First-principles data

vdW-DF2 gives MgNi3C (space group Pm-3m, #221) a volume of 12 Å3/atom.

rev-vdW-DF2 gives Ba2GdInSe5 (space group Cmc21, #36) a m_spin(Gd) of 6.88 Bohr magnetons.

HSE06 hybrid DFT predicts that Sn2P2Se6 (space group P21/c, #14) has an a-axis length of 6.872 Å, a b-axis lattice constant of 7.970 Å, a unit-cell edge length c of 11.973 Å and a ∠(a, c) of 124.40 deg. Experiment gives it a = 6.81, b = 7.679, c = 11.706 Å (diffraction structure determination, on the paper's own axes).

RPA gives B3 BeS (with r2SCAN cell and atomic positions) an atomization energy per atom of 4.29 eV atom⁻¹. When it is measured, the cohesive energy is 824 kJ/mol (heats of formation).

HSE06 hybrid DFT gives diamond cubic Si (with r2SCAN cell and atomic positions) a computed E_g of 1.2 eV. Measurements on it find a band gap of 1.12 eV (298 K).

PBE0 gives NaCl-type TbN a K_0 of 171 GPa. In experiments on it, the bulk modulus is 176 GPa (high-pressure X-ray powder diffraction to 43 GPa).

rev-vdW-DF2 predicts that C14 YOs2 has a m_spin(Os) of 0.00 Bohr magnetons.

optB88-vdW predicts that calcite-type FeCO3 has a m_spin(Fe) of 3.35 Bohr magnetons. Measurements on it find an ordered moment of 5 μB (calcite type, for Fe, neutron diffraction).

r2SCAN meta-GGA predicts that PbO (space group P4/nmm, #129) has an electronic dielectric constant of 5.55.

r2SCAN0 gives Ni2MnGa (space group Fm-3m, #225) a formation energy from the elements of -0.5 eV atom⁻¹. In the lab, it shows a formation enthalpy of -119.2 kJ/mol (298 K, direct reaction calorimetry).

PBE+D3 predicts that Bi4Ge3O12 (space group I-43d, #220) has a stiffness matrix element C33 of 116 GPa, a stiffness matrix element C44 of 40.5 GPa and a stiffness matrix element C66 of 40.5 GPa. In experiments on Bi4Ge3O12 (I-43d), the C44 is 43.6 GPa (single crystal, 298 K).

vdW-DF3-opt2 predicts that T′-Nd2CuO4 (space group I4/mmm, #139) (remark: without LO-TO splitting) has a top zone-centre optical mode of 507 cm-1. In experiments on it, the highest zone-centre phonon is 511 cm⁻¹ (tetragonal T' structure, single crystal, infrared reflectivity).

LAK predicts that rock-salt EuSe (space group Fm-3m) has a stiffness matrix element C33 of 106 GPa, a stiffness matrix element C44 of 24.1 GPa and a stiffness matrix element C66 of 24.1 GPa. In experiments on EuSe (Fm-3m), the C44 is 22.8 GPa (cubic, 77 K).

r2SCAN meta-GGA gives BaTi4O9 (space group Pmmn, #59) a formation energy from the elements of -3.4 eV atom⁻¹.

HSEsol predicts that green phase BaTm2CuO5 has a volume of 13 Å3/atom. Experimentally, it has a volume of 13.28 Å³/atom (diffraction).

rVV10 gives 1T-TiS2 a formation energy from the elements of -1.4 eV atom⁻¹. When it is measured, the formation enthalpy is -407.1 kJ/mol (298 K).

PBE+U gives K2FeGe3Se8 (space group P21, #4) a m_spin(Fe) of 3.45 Bohr magnetons.

r2SCAN+rVV10, corrected for spin-orbit coupling predicts that cubic GeTe (space group Fm-3m) has a formation energy from the elements of 0.0 eV atom⁻¹. Measurements on GeTe (R3m) find a formation enthalpy of -33.4 kJ/mol, or -0.173 eV/atom (298 K).

DFT-LDA predicts that rock-salt LiBr has an a-axis length of 5.311 Å. In the lab, it shows a = 5.5 Å (rock-salt, powder X-ray diffraction).

optB86b-vdW gives KOs2O6 (space group Fd-3m, #227) a volume of 14 Å3/atom. When it is measured, the volume is 14.25 Å³/atom (diffraction).

revPBE+D3 gives LaAu (space group Pnma) an a-axis length of 7.386 Å, a b-axis lattice constant of 4.817 Å and a unit-cell edge length c of 5.933 Å. Measurements on it find a = 7.605 Å (single crystal, 295 K, single-crystal X-ray diffraction, on the paper's own axes).

r2SCAN meta-GGA predicts that NbS2Cl2 (space group C2/m, #12) has an atomization energy per atom of 4.20 eV atom⁻¹.

HSE06 hybrid DFT gives cubic perovskite KNbO3 a volume of 13 Å3/atom. As measured, KNbO3 (P4mm) has a volume of 12.98 Å³/atom (diffraction).

optB88-vdW gives Bi2MnTe4 (space group R-3m, #166) (remark: without LO-TO splitting) a top zone-centre optical mode of 145 cm-1.